compound & symmetry & system & theory & computed band gap [eV] & measured \\
\hline
orthorhombic C4H3F2N & Pbca & at 1 GPa & GW (G0W0@r2SCAN) & 6.04 & - \\
cubic BaTiO3 & Pm-3m & at 4 GPa & r²SCAN & 2.24 & BaTiO3 (Pm-3m) at ambient pressure: band gap = 3.41 eV (thermal gap from high-temperature equilibrium conductivity (above 600 C), conductivity minimum vs PO2) \\
rhombohedral intermetallic SrAg3 & R-3m & - & SOGGA & 0.00 & - \\
CaRh3Ge2 & P6/mmm & -3% uniaxial strain along [0001], other dimensions held & HISS & 0.00 & - \\
coesite (silica) & C2/c & - & HSE06 & 7.63 & SiO2 (phase not stated): band gap = 9.0 eV (300 K) \\
rhombohedral Al4InNAs4 & R3m & on the lattice of InAl4NP4 & PBEsol & 0.00 & - \\
rhombohedral indium gallium aluminum phosphide (InGa2Al3P6) & R3 & - & PBEsol+D3 & 1.42 & - \\
monoclinic SnPbHgMgTe4 & P2/m & - & r²SCAN & 0.00 & - \\
monoclinic platinum silver oxide (PtAgO2) & P2/m & - & HSE06 & 1.64 & - \\
cubic potassium lithium gallium fluoride (K2LiGaF6) & Fm-3m & at 2.5 GPa & HSE06 & 9.07 & - \\
orthorhombic lanthanum iron rhodium germanide (La2FeRhGe4) & Amm2 & +1.5% biaxial strain in the (010) plane, other dimensions held & r²SCAN & 0.00 & - \\
TaSe2 & P-6m2 & +1.5% biaxial strain in the (0001) plane & r2SCAN+rVV10 & 0.00 & unstrained TaSe2 (P63/mmc): band gap = 0 eV (a metal, no gap) \\
C5H8Te3 & C2/c & at 6 GPa & HISS+SOC & 0.56 & - \\
cubic intermetallic YPb3 & Pm-3m & - & SCAN & 0.00 & band gap = 0 eV (L1_2, a metal, no gap) \\
HfCl2 & Fmm2 & on the lattice of TiCl2 & AK13 & 1.09 & - \\
monoclinic thallium strontium zinc sulfide (Tl2SrZn2S4) & C2/m & - & evGW@r2SCAN & 3.25 & - \\
KNa2Cl3 & P-3m1 & - & LDA & 4.99 & - \\
orthorhombic intermetallic NiAg2Cu5 & Pmmm & - & PBEsol & 0.00 & - \\
trigonal Ti3S5Te & P31m & - & SG4 & 0.00 & - \\
triclinic GaYI2Cl2 & P-1 & -2% biaxial strain in the (001) plane & vdW-DF & 1.61 & - \\
monoclinic C20H12I2N4O4 & Cc & - & DSH & 3.24 & - \\
tetragonal mercury zinc sulfide (Hg2Zn5S7) & I-4m2 & -2% biaxial strain in the (001) plane & DD-PBE0 & 1.73 & - \\
orthorhombic C2Si3 & Imma & - & HSE06 & 0.00 & - \\
Pb6SiO8 & F-43m & on the lattice of Sn6SiO8 & LDA & 1.91 & - \\